First-principles data

ScPd14Ag [P4/mmm], neutral Pd vacancy (site 5 of 5), 32-atom cell, from the pure elements | PBEsol | formation energy E_f: 1.48 eV
monoclinic Ir₃Ni₅Si₈ [Cm], neutral Si-site vacancy (VSi) (site 5 of 6), relative to the pure elements, supercell of 32 atoms | r2SCAN | formation energy E_f: 2.62 eV
cubic Zr₆RhSn [Pm3̄], neutral Zr on the Sn site (ZrSn), 32-site supercell | rev-vdW-DF2 | density of states N(E) averaged over approximately EF ± 0.4 eV: 1.178 states/eV per atom
delta′-Ti2N [I41/amd] | PET-MAD-S 1.6 (machine-learned potential) | ΔEf: -1.48 eV atom⁻¹; vs experimental value: Ti2N (P42/mnm): formation enthalpy = -397.4 kJ/mol (handbook value quoted as experimental)